At the HSE06@PBE level, Al2PAs [P3m1] (+1% biaxial strain in the (0001) plane) shows a calculated min. direct gap of 2.955 eV.
According to HSE06@PBE, beta-Si3N4 [P63/m, hexagonal] has a calculated min. direct gap of 5.970 eV. Experiment gives Si3N4 (cubic spinel, Fd-3m) a band gap of 4.8 eV (powder, soft X-ray absorption and emission spectroscopy).
At the HSE06 level, PbZrO3 [Pm-3m, cubic] (cell parameters taken from PbTiO3) shows a calculated min. direct gap of 3.446 eV.
At the HSE06@PBE level, rock-salt BaS shows a calculated min. direct gap of 3.183 eV. In the lab, BaS (Fm-3m) shows a smallest direct gap of 3.94 eV (NaCl type, single crystal, 2 K, direct gap at X point).
According to PBE, K4SnS4 [P-43m, cubic] (biaxially strained by +1.5% in the (001) plane) has a calculated min. direct gap of 1.849 eV.
At the HSE06@PBE level, Na2SnPbI6 [P4/m, tetragonal] shows a calculated min. direct gap of 1.493 eV.
According to HSE06@PBE, ordered Ga0.5Al0.5N [P3m1, trigonal] has a calculated min. direct gap of 3.845 eV.
According to HSE06@PBE, H2HgGeO4 [Pmc21] has a calculated min. direct gap of 1.922 eV.
According to HSE06@PBE, ordered ZnS0.75Se0.25 [P3m1, trigonal] (-1% uniaxial strain parallel to [0001]) has a calculated min. direct gap of 3.005 eV.
At the PBEsol level, ordered Sc0.25Al0.75N [Pm-3m, cubic] (+1% uniaxial strain parallel to [110]) shows a calculated min. direct gap of 1.888 eV.
According to r2SCAN+SOC, wurtzite BP has a calculated min. direct gap of 2.905 eV. Experiment gives BP (F-43m) a smallest direct gap of 4.25 eV (film, photo- and electroreflectance).
According to r2SCAN, ordered In0.375Ga0.25Al0.375P [Cm, monoclinic] (biaxially strained by +1.5% in the (001) plane) has a calculated min. direct gap of 1.791 eV.
According to GW (G₀W₀@PBE), Al3P2As [P3m1, trigonal] has a calculated min. direct gap of 3.181 eV.
At the HSE06@PBE level, B2AlSb3 [C2221, orthorhombic] shows a calculated min. direct gap of 0.893 eV.
At the HSE06@PBE level, Ga2B3P5 [Imm2, orthorhombic] shows a calculated min. direct gap of 1.526 eV.
At the revPBE level, MgSiP2 [Pna21, orthorhombic] shows a calculated min. direct gap of 1.966 eV. In the lab, MgSiP2 (chalcopyrite, I-42d) shows a band gap of 2.03 eV (298 K, pseudodirect, E perpendicular to c, photoconductivity).
According to HSE06, ZnSnO2 [P4/nmm, tetragonal] has a calculated min. direct gap of 2.111 eV.
According to HSE03, a sheet of InGaSe3 has a calculated min. direct gap of 1.008 eV.
According to HSEsol, Na2SbNbO6 [P4/mmm, tetragonal] has a calculated min. direct gap of 3.315 eV.
According to r2SCAN, ZrO2 [P42/nmc, tetragonal] (under biaxial strain of +2% in the (110) plane, other dimensions fixed) has a calculated min. direct gap of 4.660 eV. When ZrO2 (tetragonal, P42/nmc) is measured, the smallest direct gap is 5.87 eV (film, nanostructure, 5 nm layers in Al2O3 nanolaminate, Al2O3 absorption subtracted, optical transmission and reflection).
At the PBEsol+D3 level, Al3PAs2 [Cmc21] (-1.5% uniaxial strain along [010]) shows a calculated min. direct gap of 1.922 eV.
According to LDA, ordered Sc0.75In0.25N [Cmmm, orthorhombic] has a calculated min. direct gap of 0.627 eV.
According to HSE06, a sheet of Mo3S4Se2 has a calculated min. direct gap of 2.274 eV.
At the MS2 level, a sheet of SnSSe (+0.75% uniaxial strain in its plane, at right angles to a shortest lattice vector) shows a calculated min. direct gap of 1.252 eV.
At the HSE06@PBE level, MgCdS2 [P3m1] shows a calculated min. direct gap of 2.843 eV.
At the HSE06 level, La2YLuO6 [Pm, monoclinic] (biaxially strained by +1.6% in the (100) plane) shows a calculated min. direct gap of 5.501 eV.
According to PBEsol+D3(BJ), CdAlS2Cl [P2/m] (at 1.5 GPa) has a calculated min. direct gap of 1.737 eV.
According to PBE, a sheet of GaSe has a calculated min. direct gap of 1.929 eV.
According to HSE06@PBE, KSr2AsI2 [P-6m2, hexagonal] (cell parameters taken from RbSr2AsI2) has a calculated min. direct gap of 1.574 eV.
According to HSE06, ordered Cs0.5Rb0.5GeBr3 [P4/mmm, tetragonal] (cell parameters taken from CsRbSn2Br6) has a calculated min. direct gap of 1.641 eV.
At the PBEsol0 level, Ba2TiSnO6 [Pmm2] (+2% biaxial strain in the (001) plane) shows a calculated min. direct gap of 3.970 eV.
According to HSE06, a sheet of ScBCO has a calculated min. direct gap of 1.201 eV.